Within DFT-r2SCAN, spinel MgAl2S4 is found to have a calculated band gap of 3.01 eV. Experiment gives MgAl2S4 (Pnma) a band gap of 4.14 eV (single crystal, 300 K, optical energy gap). Within DFT-HSE06, As2Te [P-3m1] is found to have a calculated band gap of 0.00 eV. CdZn2O3 [Cmc2_1] was studied in DFT-HSE06, where its calculated band gap equals 1.86 eV. TiW7S16 [P-6m2] was studied in HSE06+D3, where its calculated band gap equals 0.00 eV. ordered Mg0.5Cd0.5Se [P-4m2] was studied in DFT-HSE06, where its calculated band gap equals 2.49 eV. Within DFT-HSE06, 1T-HfS2 [P-3m1] is found to have a calculated band gap of 1.94 eV. Experiment gives HfS2 (P-3m1) a band gap of 2.0 eV (1T layered). Within DFT-r2SCAN, LuYO2(O2) [Cm] is found to have a calculated band gap of 4.37 eV. BiCuS [Pnma] was studied in r2SCAN+rVV10, where its calculated band gap equals 0.00 eV. Within DFT-HSE06, YBi7Ge8Te20 [P3m1] is found to have a calculated band gap of 1.20 eV. Within DFT-HSE06, VSi2O6 [C2/c] is found to have a calculated band gap of 2.97 eV. Within DFT-r2SCAN, alpha-ThSi2-type LaSi2 [I41/amd] is found to have a calculated band gap of 0.00 eV. In experiments on it, the band gap is 0 eV (a metal, no gap). InWO4 [P2/c] was studied in DFT-r2SCAN, where its calculated band gap equals 1.56 eV. Mn3(BO3)2 [Pnnm] was studied in DFT-HSE06, where its calculated band gap equals 4.23 eV. 2H-WSe2 was studied in an optimally tuned hybrid with spin-orbit coupling, where its calculated band gap equals 1.20 eV. In the lab, it shows a band gap of 1.2 eV (2H, bulk, indirect). Within G0W0 with spin-orbit coupling, Ba2Sn3O8 [C2/m] is found to have a calculated band gap of 4.43 eV. Within DFT-HSE06, scheelite-type BiAsO4 is found to have a calculated band gap of 4.41 eV. Within DFT-HSE06, Ba3La4O9 [R3] is found to have a calculated band gap of 4.37 eV. Mg4RuIn8Sn3As16 [I-4m2] was studied in HSEsol, where its calculated band gap equals 1.04 eV. ScIn2S4 [C2/m] was studied in HSE06 with spin-orbit coupling, where its calculated band gap equals 2.45 eV. Within r2SCAN+rVV10, CuAsSe [Pnma] is found to have a calculated band gap of 0.00 eV. Within DFT-HSE06, AgCuZnSnTe4 [I-4] is found to have a calculated band gap of 0.92 eV. Within DFT-r2SCAN, Ag2GaAlO4 [P2/m] is found to have a calculated band gap of 1.48 eV. Within r2SCANh, BaMg15C8 [F-43m] is found to have a calculated band gap of 1.38 eV. Ni6SiB2 [Immm] was studied in DFT-PBEsol, where its calculated band gap equals 0.00 eV. Within DFT-PBEsol, Ti3MoC3 [Cmcm] is found to have a calculated band gap of 0.00 eV. Within r2SCAN+rVV10, ZrNbC2 [R-3m] is found to have a calculated band gap of 0.00 eV. Ti4SnO10 [P-1] was studied in r2SCAN+rVV10, where its calculated band gap equals 2.29 eV. Mg8Sn8Sb15N [C2] was studied in HSEsol, where its calculated band gap equals 0.59 eV. BaAg2SnS4 [I222] was studied in an optimally tuned hybrid with spin-orbit coupling, where its calculated band gap equals 1.82 eV. In the lab, it shows a band gap of 1.77 eV (powder, UV-Vis-NIR diffuse reflectance). K3AlTe3 [P2_1/c] was studied in DFT-HSE06, where its calculated band gap equals 2.98 eV. Gd(OH)2Cl [P2_1/m] was studied in DFT-HSE06, where its calculated band gap equals 6.37 eV. NaMg31Ge16 [I-43m] was studied in DFT-r2SCAN, where its calculated band gap equals 0.00 eV.